First-principles data

## Sn₃Ge₃N₈ in R3̄m, neutral Ge vacancy (6-fold site), supercell of 28 atoms
PBEsol0 results
calculated width of the largest electronic gap close to E_F: 0.322 eV
calculated ε(lowest unoccupied) − ε(highest occupied): 0.000 eV
cell spin magnetic moment: 4 Bohr magnetons
max. atomic spin moment m_s: 0.450 Bohr magnetons

## Al₂Cu in P2/m
EAM (force field) results
cell volume per atom: 15.2 Å^3/atom
lab value: Al2Cu (I4/mcm): volume = 14.96 Å³/atom (diffraction)

## SnSi₂Ge₃ in P3m1, B incorporated on the Si sublattice (site 1 of 2), x_B = 5.56%
DFT (LDA) results
cell length a: 3.980 angstrom
cell parameter along the c axis: 9.872 angstrom
average bond length at the dopant site (4 nearest neighbors): 2.140 angstrom
relative change in volume per atom: -1.754 %

## (110)-oriented ZrGeSi surface in F222, 4.4 Å thick film
DFT (LDA) results
DOS near E_F (about ±0.4 eV): 0.615 states/eV per atom

## NiPtPdAu in Cm
revPBE results
remark: doubtful: it includes the strain energy of another functional's geometry
heat of formation: 0.07 eV atom⁻¹

## HfIn in Pnma
DFT (PBE) results
remark: doubtful: it includes the strain energy of another functional's geometry
heat of formation: 0.00 eV atom⁻¹

## (100)-oriented ZnSiO₃ surface in C2/m, 17.6 Å thick film
HSE06@PBE results
electron affinity (EA): 4.41 eV

## Na4HgP2 in R-3m, Sn substituting for P, 1 in 8
DFT (r2SCAN) results
cell spin magnetic moment: 0.999 Bohr magnetons
max. atomic spin moment m_s: 0.264 Bohr magnetons

## Sb₂SeTe₂ in C2/m
PET-MAD-S 1.6+D3(BJ) (machine-learned potential) results
shear modulus (VRH average): 17.77 GPa
Hill-averaged Young's modulus: 44.68 GPa
ν_VRH: 0.257
longitudinal sound velocity v_l (polycrystalline): 2.955 km/s
transverse acoustic velocity v_T in polycrystalline form: 1.690 km/s
θ_D from the mean sound velocity: 178.3 K

## In₄Al₂P₃As₃ in Cm
PET-OMat-S+D3(BJ) (machine-learned potential) results
transverse acoustic velocity v_T in polycrystalline form: 2.608 km/s
θ_D from the mean sound velocity: 296.3 K

## (010)-oriented GaAlAs₂ surface in Cm, 10.0 Å thick film
HSE06@PBE results
calculated direct gap E_g,dir: 2.272 eV

## Sc₂InN₃ in P2₁/m, neutral N vacancy (next to 1 In and 5 Sc), relative to the pure elements, supercell of 24 atoms
DFT (PBEsol) results
energy of formation: 3.35 eV

## (010)-oriented Ta₃CN₂ surface in Amm2, 9.2 Å thick film
PW91 results
work function φ: 4.55 eV

## ScGaAl2Se6 in R3, neutral Xe interstitial, 40-atom cell
hybrid DFT (HSE06) results
calculated width of the largest electronic gap close to E_F: 1.136 eV
calculated ε(lowest unoccupied) − ε(highest occupied): 1.136 eV

## Co₃Ir in Pm3̄m
DFT (PBEsol) results
DOS near E_F (about ±0.4 eV): 1.543 states/eV per atom
spin polarization P close to the Fermi level: -5.83 %
shear modulus (VRH average): 154.1 GPa
Hill-averaged Young's modulus: 376.9 GPa
max. atomic spin moment m_s: 1.049 Bohr magnetons
mixing energy relative to Ir and Co in the Fm3̄m structure: 29.23 meV/atom

## Pa₄S₇O in P4̄3m
hybrid DFT (HSE06) results
net spin moment: 0.33 μB per atom

## Hf₈C₅ in R3̄m, Ta incorporated on the Hf sublattice (3-fold site), x_Ta = 3.12%
DFT (PBEsol) results
remark: doubtful: the average over energy may be far from the value at the Fermi level itself, and can even change the other way
DOS near E_F (about ±0.4 eV): 0.379 states/eV per atom

## 1T-PtSe₂, 2D slab, 1 ML
rev-vdW-DF2 results
VBM depth below vacuum: 5.85 eV

## HfTiS₂Se₂ in Cm
DFT (LDA) results
calculated bandgap energy: 0.00 eV

## Hf in P6/mmm
DFT (PBEsol) results
DOS near E_F (about ±0.4 eV): 0.902 states/eV per atom

## InGa₃Sb₃As in Amm2
DFT (PBE) results
heat of formation: -0.19 eV atom⁻¹

## Sc₂ZnAl in Fm3̄m, neutral Zn antisite on the Al site, supercell of 32 atoms
DFT (PBEsol) results
DOS near E_F (about ±0.4 eV): 0.661 states/eV per atom

## ScAlIn₂O₆ in R3
MACE-MPA-0+D3(BJ) (machine-learned potential) results
cell volume per atom: 11.4 Å^3/atom

## (001)-oriented Ni₃Sn₄ surface in C2/m, 10.0 Å thick film
DFT (PBEsol) results
specific surface energy: 1.08 J m⁻²

## (112̄0)-oriented KNaF₂ surface in R3̄m, 3.5 Å thick film
HSE06@PBE results
calculated direct gap E_g,dir: 6.954 eV

## Fe2GeSi in Pmn21
DFT (PBEsol) results
net spin moment: 0.65 μB per atom
lab value: FeSi0.5Ge0.5 (alloy, cubic FeSi type, P213): saturation moment per atom = 0.1 μB (polycrystal, 5 K, spontaneous moment, SQUID magnetometry)

## 2H-SiC, neutral Si antisite on the C site, C-rich environment, 36 atoms per supercell
DFT (PBEsol) results
remark: doubtful: it includes the strain energy of another functional's geometry
energy of formation: 4.57 eV

## nickeline (NiAs)
DFT (r2SCAN) results
DOS near E_F (about ±0.4 eV): 0.509 states/eV per atom

## MoWO₄Cl₄ in Pm
DFT (PBEsol) results
remark: doubtful
harmonic mean of the directional hole effective masses: 1.827 m_e

## HfO2 in Pca21, (100) surface, 5.2 Å film
DFT (r2SCAN) results
calculated direct gap E_g,dir: 4.603 eV
lab value: bulk HfO2 (phase not stated): smallest direct gap = 5.9 eV

## In4As3P in P-43m, neutral As interstitial, 32-atom cell
WC results
remark: doubtful: the moment doesn't fit the electron count, so bands are partly filled on this k-mesh
cell spin magnetic moment: 0.853 Bohr magnetons
max. atomic spin moment m_s: 0.288 Bohr magnetons

## (111)-oriented fluorite-type LuH₂ surface, 14.5 Å thick film
PBE+D3 results
DOS near E_F (about ±0.2 eV): 0.160 states/eV per atom